First-principles data

Crystal & Space group & System & Functional & Remark & Result & experiment \\
\hline
marcasite-type FeSe2 & Pnnm & +2% biaxial strain in the (010) plane & PET-OMAD-S (machine-learned potential) & - & Tr(κL)/3 at room temperature 20.58 W m-1 K-1; lattice thermal conductivity (κxx + κyy + κzz)/3 at room temperature with one isotope per element 23.76 W m-1 K-1 & unstrained FeSe2 (Pnnm): thermal conductivity 7.96 W/(m K) (polycrystal, 99.7% dense, 300 K, less the electrons' part, laser flash) \\
BaSrMo2O8 & Pm & +1.6% biaxial strain in the (100) plane & r²SCAN+SOC & - & strain energy 1.297 meV/atom; average in-plane normal stress (+ tensile, − compressive) 0.801 GPa & - \\
VPd & P4/nmm & - & PBEsol & - & atomic volume 14 Å³ per atom & - \\
Mg4SiGeO8 & I-4 & - & r²SCAN+D3(BJ)-ATM & - & effective mass of electrons 0.40 m_e & - \\
CaCd2In & Fm-3m & fixed CaAg2In cell & PBEsol & doubtful & Fermi-surface average of vF 10.47 10⁵ m/s & - \\
Sr2Ca2Mg2AsP3 & Cm & [001]–[010] shear strain: +1.5% & HSE06 & - & calculated Eg (direct) 2.045 eV; strain energy 0.697 meV/atom; τ_shear 0.589 GPa & - \\
AgCaYF6 & P3 & - & PBEsol & without LO-TO splitting & highest phonon wavenumber at q = 0 (without LO–TO splitting) 409 cm-1 & - \\
Mg2Hg2SSeTe2 & Cmm2 & - & revTPSS & - & hole eff. mass (directional harmonic avg.) 0.199 m_e & - \\
LiAgAl2Te2Se2 & C2 & - & HSE06 & - & mean Se–neighbor distance (4 nearest neighbors) 2.518 Å; mean Te–neighbor distance (4 nearest neighbors) 2.693 Å & - \\
Al2GeS & I-42d & - & PET-OMAD-S (machine-learned potential) & - & bulk modulus K 63 GPa & - \\
Co3Pt6CuNi2 & C2/m & - & EAM (force field) & - & polycrystalline shear wave velocity 1.922 km/s; Debye temperature from elastic constants 275.7 K & - \\
kesterite Cu2ZnSnSe4 & - & - & HSE06 & - & calculated Eg (direct) 0.780 eV & band gap 1.05 eV (single crystal, electrolyte electroreflectance) \\